First-principles data

Calculations on CdBeGeS3O in P1 with r2SCAN meta-GGA yield a frequency of the lowest Γ-point optical mode (negative values denote imaginary frequencies) of 82.57 cm⁻¹, an average high-frequency dielectric constant of 5.184 and a mean long-wavelength refractive index of 2.277. Calculations on C54 Al2Ru (-1% biaxial strain in the (001) plane) with r2SCAN meta-GGA yield a frequency of the lowest Γ-point optical mode (negative values denote imaginary frequencies) of 136.1 cm⁻¹. Calculations on Ga2Co3V in P4/mmm with DFT (PBEsol) yield a frequency of the lowest Γ-point optical mode (negative values denote imaginary frequencies) of 116.1 cm⁻¹. Calculations on tetragonal FeSi2 (-2.4% biaxial strain in the (001) plane) with DFT-LDA yield a frequency of the lowest Γ-point optical mode (negative values denote imaginary frequencies) of 242.3 cm⁻¹. Calculations on GaZnNiSr in R3m with BEEF-vdW yield a frequency of the lowest Γ-point optical mode (negative values denote imaginary frequencies) of 76.44 cm⁻¹. With r2SCAN meta-GGA, we obtain for Sn2GaMgBa in I-4m2 a frequency of the lowest Γ-point optical mode (negative values denote imaginary frequencies) of 41.43 cm⁻¹. Calculations on VMoSi2 in P2/m with DFT (PBEsol) yield a frequency of the lowest Γ-point optical mode (negative values denote imaginary frequencies) of -122.1 cm⁻¹. With r2SCAN meta-GGA, we obtain for Te2SeSO8 in Cm (+3% biaxial strain in the (010) plane) a frequency of the lowest Γ-point optical mode (negative values denote imaginary frequencies) of -78.23 cm⁻¹, an average high-frequency dielectric constant of 4.054 and a mean long-wavelength refractive index of 2.013. Calculations on SrPt5 in P6/mmm (+1.2% biaxial strain in the (10-10) plane) with DFT (PBEsol) yield a frequency of the lowest Γ-point optical mode (negative values denote imaginary frequencies) of 59.35 cm⁻¹. Calculations on ZrCaP in P4/nmm with PET-MAD-S 1.6 (machine-learned potential) yield a frequency of the lowest Γ-point optical mode (negative values denote imaginary frequencies) of 151.5 cm⁻¹. With DFT (PBEsol), we obtain for CdSrRb2Cl6 in Fm-3m (on the lattice of Cs2SrCdCl6) a frequency of the lowest Γ-point optical mode (negative values denote imaginary frequencies) of -54.55 cm⁻¹, an average high-frequency dielectric constant of 2.815, a mean long-wavelength refractive index of 1.678 and an extraordinary minus ordinary refractive index of 0.000. Calculations on CuAu-type InCuS2 with DFT-LDA yield a frequency of the lowest Γ-point optical mode (negative values denote imaginary frequencies) of 67.10 cm⁻¹. Calculations on MoNb3 in Cmcm with DFT (PBEsol) yield a frequency of the lowest Γ-point optical mode (negative values denote imaginary frequencies) of 151.9 cm⁻¹, a total EPC strength λ of 0.825 and an electron mean free path λ (300 K) of 4.932 nm. In the lab, MoNb3 (alloy, Im-3m) shows an electron–phonon coupling constant of 0.573 (by McMillan's formula, McMillan formula). Calculations on Pb4CGe3 in P3m1 with HSE06 hybrid DFT yield a frequency of the lowest Γ-point optical mode (negative values denote imaginary frequencies) of 14.75 cm⁻¹. Calculations on Na5Ge2 in R-3m with SevenNet-0 (machine-learned potential) yield a frequency of the lowest Γ-point optical mode (negative values denote imaginary frequencies) of 42.78 cm⁻¹. Calculations on In3AuBa in I4mm (+2% biaxial strain in the (110) plane) with PET-MAD-S 1.6 (machine-learned potential) yield a frequency of the lowest Γ-point optical mode (negative values denote imaginary frequencies) of 46.05 cm⁻¹.